HfPtSi (F-43m) / SevenNet-l3i5 (machine-learned potential) (remark: without LO-TO splitting) / ω_max(Γ) 232 cm-1
CGe, two-dimensional structure / PET-MAD-S 1.6 (machine-learned potential) (remark: without LO-TO splitting) / ω_max(Γ) 847 cm-1
rock-salt NZr (Fm-3m) / DFT-PBE (remark: without LO-TO splitting) / ω_max(Γ) 477 cm-1
Ag4Cd2PdZn (R-3m) / MACE-MPA-0 (machine-learned potential) (remark: without LO-TO splitting) / ω_max(Γ) 147 cm-1
MgO10Sn4Zn (Amm2) / SevenNet-0 (machine-learned potential) (remark: without LO-TO splitting) / ω_max(Γ) 699 cm-1
W2MoO9 (P-3m1) / PET-MAD-S 1.6 (machine-learned potential) (remark: without LO-TO splitting) / ω_max(Γ) 970 cm-1
HfN2Ru (P4/mmm) / DFT-PBEsol (remark: without LO-TO splitting) / ω_max(Γ) 482 cm-1
CuLi2Sb (F-43m), +2% biaxial strain in the (001) plane / WC (remark: without LO-TO splitting) / ω_max(Γ) 370 cm-1
L10 FeNi (P4/mmm), -1% uniaxial strain along [110] / EAM (force field) (remark: without LO-TO splitting) / ω_max(Γ) 507 cm-1
BaClNSr (R3m) / DFT-PBE (remark: without LO-TO splitting) / ω_max(Γ) 369 cm-1
B1 HK / DFT (r2SCAN) (remark: without LO-TO splitting) / ω_max(Γ) 487 cm-1
ordered CuCl0.5I0.5 (P3m1) / GFN1-xTB (tight binding) (remark: without LO-TO splitting) / ω_max(Γ) 233 cm-1
paratellurite (O2Te), -0.8% biaxial strain in the (001) plane / DFT-PBE (remark: without LO-TO splitting) / ω_max(Γ) 728 cm-1 [experiment: unstrained O2Te (alpha-O2Te tetragonal, P41212): highest zone-centre phonon 784 cm⁻¹ (single crystal, polarized Raman)]
ordered Mg0.5Cd0.5Cl2, two-dimensional structure / DFT (r2SCAN) (remark: without LO-TO splitting) / ω_max(Γ) 328 cm-1
Ga2AlSbAs2 (P3m1) / MACE-MPA-0 (machine-learned potential) (remark: without LO-TO splitting) / ω_max(Γ) 338 cm-1
Ge2Si (C2/m), at 8 GPa / DFT-PBE (remark: without LO-TO splitting) / ω_max(Γ) 504 cm-1
Co2IrRh (R-3m) / SevenNet-0 (machine-learned potential) (remark: without LO-TO splitting) / ω_max(Γ) 239 cm-1
ordered Ge0.5Si0.5O2 (I4_1md) / DFT-PBE (remark: without LO-TO splitting) / ω_max(Γ) 852 cm-1
Bi2Pd3Te2 (R-3m) / DFT-PBEsol (remark: without LO-TO splitting) / ω_max(Γ) 215 cm-1
Br2Cd3Cl2F2 (Fmmm), +2% uniaxial strain along [010], other dimensions held / DFT-PBEsol (remark: without LO-TO splitting) / ω_max(Γ) 478 cm-1
F6K2Ti (P-3m1) / DFT-PBEsol (remark: without LO-TO splitting) / ω_max(Γ) 591 cm-1 [experiment: highest zone-centre phonon 614 cm⁻¹ (trigonal, powder, Raman and INS)]
In2N7Sc5 (R-3m) / PET-OMat-S (machine-learned potential) (remark: without LO-TO splitting) / ω_max(Γ) 617 cm-1
rock-salt CHf (Fm-3m), at 15 GPa / DFT-PBEsol (remark: without LO-TO splitting) / ω_max(Γ) 503 cm-1
Al3As2P (I-4m2) / DFT-PBEsol (remark: without LO-TO splitting) / ω_max(Γ) 423 cm-1